Calculated properties

With r²SCAN, we obtain for CuCo$_{2}$O$_{4}$ [No. 141] a volume per atom of 9.2 Å3/atom.

Calculations on Li2MnSe2 [R-3m] with r2SCAN+rVV10 yield a volume per atom of 20.1 Å3/atom.

Calculations on YHBr [No. 166] with r2SCAN+rVV10 yield a volume per atom of 20.2 Å3/atom.

Calculations on ScI3 [R-3] with r2SCAN+rVV10 yield a volume per atom of 37.9 Å3/atom.

Calculations on Rb$_{3}$As$_{7}$ [No. 4] with r2SCAN+rVV10 yield a volume per atom of 33.2 Å3/atom. Experiment gives Rb3As7 (P21/c) a volume of 33.38 Å³/atom (diffraction).

With PBE, we obtain for YH [No. 123] a volume per atom of 17.6 Å3/atom.

With r²SCAN, we obtain for Ba$_{4}$Ta$_{2}$WMoO$_{12}$ [No. 141] a volume per atom of 13.7 Å3/atom.

Calculations on CaCo$_{2}$NiB$_{2}$ [No. 65] (spin polarisation off) with r²SCAN yield a volume per atom of 10.7 Å3/atom.

Calculations on RbCoCrF$_{6}$ [No. 216] with r2SCAN+U yield a volume per atom of 14.1 Å3/atom.

With r2SCAN+rVV10, we obtain for BeCl$_{2}$ [No. 14] a volume per atom of 20.6 Å3/atom. As measured, BeCl2 (Ibam) has a volume of 22.58 Å³/atom (diffraction).

Calculations on MgNiTc$_{2}$O$_{6}$ [No. 155] with r2SCAN+U yield a volume per atom of 10.5 Å3/atom.

Calculations on LuPO4 [P4/nbm] with r²SCAN yield a volume per atom of 10.4 Å3/atom. In experiments on LuPO4 (I41/amd), the volume is 11.44 Å³/atom (298 K, diffraction).

With PBE, we obtain for YRhTe [No. 62] a volume per atom of 21.6 Å3/atom.

Calculations on ZnAlSbTe [No. 25] with HSEsol yield a volume per atom of 28.4 Å3/atom.

With r2SCANh, we obtain for LiAlO$_{2}$ [No. 122] a volume per atom of 10.0 Å3/atom. When LiAlO2 (P41212) is measured, the volume is 10.43 Å³/atom (345 K, diffraction).

Calculations on Al$_{3}$SbTe$_{3}$ [No. 8] with r2SCAN+rVV10 yield a volume per atom of 31.9 Å3/atom.

Calculations on Li$_{6}$OI$_{4}$ [No. 229] with r2SCAN+rVV10 yield a volume per atom of 26.3 Å3/atom.

With r2SCAN+rVV10, we obtain for KMnCrTe$_{2}$ [No. 119] a volume per atom of 28.1 Å3/atom.

Calculations on TaNiP [No. 62] with r²SCAN yield a volume per atom of 12.7 Å3/atom.

Calculations on LiSmB$_{4}$O$_{8}$ [No. 18] with r2SCAN+rVV10 yield a volume per atom of 10.3 Å3/atom.

With r²SCAN, we obtain for Li$_{4}$SmTl$_{3}$ [No. 9] a volume per atom of 21.3 Å3/atom.

With PBE, we obtain for perovskite LuGaO$_{3}$ [No. 62] a volume per atom of 11.1 Å3/atom.

Calculations on NaCoPdF$_{6}$ [No. 146] with r2SCAN+U yield a volume per atom of 12.8 Å3/atom.

Calculations on UCoGa$_{5}$ [No. 123] with r²SCAN yield a volume per atom of 17.1 Å3/atom. In the lab, UCoGa5 (P4/mmm) shows a volume of 17.21 Å³/atom (diffraction).

With r²SCAN, we obtain for La$_{3}$Ga [No. 194] a volume per atom of 30.0 Å3/atom.

Calculations on Ba$_{4}$PdF$_{10}$ [No. 87] (spin polarisation off) with HSE06 yield a volume per atom of 18.4 Å3/atom.

Calculations on Na$_{2}$Se [No. 189] with r²SCAN yield a volume per atom of 23.7 Å3/atom. Measurements on Na2Se (Fm-3m) find a volume of 26.31 Å³/atom (diffraction).

Calculations on Cu$_{2}$Al [No. 160] with r2SCAN+D4 yield a volume per atom of 12.5 Å3/atom.

With r2SCAN+U, we obtain for CrGe$_{2}$O$_{6}$ [No. 38] a volume per atom of 9.4 Å3/atom.

Calculations on Ra2MnO4 [Imm2] with r2SCAN+rVV10 yield a volume per atom of 15.5 Å3/atom.

With r²SCAN, we obtain for LiThFeH5 [Imm2] a volume per atom of 9.7 Å3/atom.

With r²SCAN, we obtain for Cs$_{3}$TlF$_{6}$ [No. 167] a volume per atom of 24.8 Å3/atom. Measurements on Cs3TlF6 (I4/mmm) find a volume of 22.22 Å³/atom (diffraction).